Simulation summary

zinc indate [Pnma], at 1.5 GPa | SevenNet-0 (machine-learned potential) | cell volume per atom: 13.3 Å³/atom
Al3GaSb4 [P-43m], on the lattice of Al3GaBi4 | DFT-PBEsol | ⟨dNN⟩: 2.748 Å | avg. NN distance at the Sb site (4 neighbors): 2.750 Å
CsCl-type CsBr [Pm-3m], at 1 GPa | PBEsol+D3 | cell volume per atom: 35.6 Å³/atom
Ni3CoFe2B6 [Amm2] | DFT (r2SCAN) | electronic density of states near the Fermi level (within about 0.4 eV): 0.311 states/eV per atom | spin polarization P close to the Fermi level: -3.03 % | maximum local spin moment: 1.653 Bohr magnetons
Sn2CuAg5 [Pmm2], uniaxial strain ∥ [100]: +1.5%, transverse dimensions constant | DFT-PBE | electronic density of states near the Fermi level (within about 0.2 eV): 0.290 states/eV per atom | elastic strain energy: 1.450 meV atom⁻¹ | uniaxial stress σ (positive in tension): 1.711 GPa
trigonal kalsilite (AlKSiO4) | PET-OMat-S (machine-learned potential) | cell volume per atom: 15.0 Å³/atom [experimental value: volume 14.32 Å³/atom (diffraction)]
lithium aluminum disulfide [P3m1] | DFT-PBEsol | calculated density: 2.088 g/cm^3 | a: 3.754 Å | c lattice constant: 6.388 Å
Cd2RhMn [Fm-3m], at 4.5 GPa | LDA (VWN) | electronic density of states near the Fermi level (within about 0.2 eV): 0.599 states/eV per atom | average band velocity magnitude at EF: 4.462 10⁵ m/s | spin polarization P close to the Fermi level: -31.64 % | maximum local spin moment: 3.595 Bohr magnetons
Cs2PbMgBr6 [P4/mmm] | DFT-PBEsol | cell volume per atom: 35.8 Å³/atom
indium tantalate [P-4m2] | DFT-PBEsol (remark: without LO-TO splitting) | top zone-centre optical mode: 677 cm^-1 [experimental value: InTaO4 (P2/c): highest zone-centre phonon 829 cm⁻¹ (powder, Raman scattering)]
RuHfSr2O6 [C2/m], ε_biax = +1.5% in the (001) plane | DFT (r2SCAN) | net magnetic moment μ: 0.20 Bohr magnetons per atom
Hf2Zr2C3N [R-3m] | DFT-PBEsol | cell volume per atom: 12.3 Å³/atom
FeSb [Cmcm], -2.4% biaxial strain in the (001) plane | SevenNet-l3i5 (machine-learned potential) | elastic strain energy: 8.120 meV atom⁻¹ | mean in-plane stress (negative in compression): -3.115 GPa
SnSi4Ge5 [I-4m2], -1% [110] uniaxial strain | GFN1-xTB (tight binding) | computed minimum direct energy gap: 0.256 eV
2H-silicon carbide [P6_3mc], under biaxial strain of +2.4% in the (10-10) plane, other dimensions fixed | AM05 | computed bandgap energy: 2.06 eV [experimental value: unstrained SiC (2H, P63mc): band gap 3.2 eV]
Ti2Hf3N5 [C2/m], ε_biax = +0.75% in the (100) plane | DFT-PBE | computed bandgap energy: 0.00 eV
lanthanum monotelluride [Fm-3m], lattice parameters set to LaSe values | DFT-PBEsol | bulk modulus B0: 130 GPa [experimental value: unstrained LaTe (Fm-3m): bulk modulus 55 GPa]
Ge3Si3N8 [C2], ε_biax = +2.25% in the (010) plane | HSE06@PBE | computed bandgap energy: 3.81 eV
K3HI2 [P4/mmm], lattice parameters set to Rb3HI2 values | PBE+D3(BJ) | ⟨dNN⟩: 3.088 Å | mean radius of the first coordination shell around the potassium site: 3.305 Å
Hf2MoC3 [P6_3mc] | DFT-PBEsol | a: 3.561 Å | c lattice constant: 15.61 Å | calculated density: 9.472 g/cm^3 | ⟨dNN⟩: 2.055 Å | shortest Hf nearest-neighbour distance: 2.117 Å | largest Hf–ligand distance in the first coordination shell: 2.300 Å
K [Im-3m] | AM05 | cell volume per atom: 63.8 Å³/atom [experimental value: volume 71.77 Å³/atom (66 K, diffraction)]
Fe2MgB2 [I4/mmm] | r2SCAN+rVV10 (remark: not the ground state) | net magnetic moment μ: 0.57 Bohr magnetons per atom
Sr2HfZrO6 [I4/m], +1.6% biaxial strain in the (001) plane | DFT (r2SCAN) | elastic strain energy: 6.545 meV atom⁻¹ | mean in-plane stress (negative in compression): 4.644 GPa
scandia [R3m] | DFT-PBE | electron effective mass: 0.89 m0